Simulation summary

* GaAlB3N5 in R3m: HSEsol calculated band-gap energy 3.5 eV
* Ga4Te5S in Cm: DFT (r2SCAN) calculated band-gap energy 1.1 eV
* Cu2CdGeS4 in I-42m: PBE0 calculated band-gap energy 2.3 eV [measured: Cu2CdGeS4 (orthorhombic wurtzite-like, Pmn21): band gap = 2.05 eV (quoted from earlier experiment)]
* Mg2PtSi2 in P4/mbm: mBEEF calculated band-gap energy 0.0 eV
* MgHg4STe4 in Imm2, -3% uniaxial strain along [001], other dimensions held: N12 calculated band-gap energy 0.0 eV
* YLu3O8 in Cm: DFT-LDA calculated band-gap energy 3.8 eV
* InAlB2N4 in Pm: DD-RSH-CAM calculated band-gap energy 3.9 eV
* MoN in P63/mmc: DFT (PBEsol) calculated band-gap energy 0.0 eV [measured: MoN (phase not stated): band gap = 0 eV (a metal, no gap)]